Simulation summary

vdW-DF2 predicts that strontium hafnium oxide (SrHfO3) (space group P6_3mc, #186) (at 15 GPa) has an average volume per atom of 14.3 Å³/atom. Experiment gives unstrained As2S3 (P21/c) a volume of 23.14 Å³/atom (diffraction). PET-OMat-S+D3(BJ) (machine-learned potential) gives orpiment (arsenious sulfide) (-2% isotropic strain within the (010) plane) an average volume per atom of 21.5 Å³/atom. r2SCAN+D3(BJ) predicts that C18H10Cl2O2Se2 (space group P2_1/c, #14) has an average volume per atom of 11.3 Å³/atom. GAM gives HgPb2SeTe2 (space group I4/mmm, #139) an average volume per atom of 37.0 Å³/atom. rVV10 gives C6Cl4S4 (space group P21/c) an average volume per atom of 19.5 Å³/atom. DFT-PBEsol gives C2Hf4MoN3 (space group I4mm, #107) an average volume per atom of 11.3 Å³/atom. PET-OMAD-S (machine-learned potential) gives AgAl4Pd3Sr2 (space group P-4m2, #115) an average volume per atom of 20.0 Å³/atom. DFT (r2SCAN) predicts that BiSbTe3 (space group R3m) has an average volume per atom of 33.3 Å³/atom.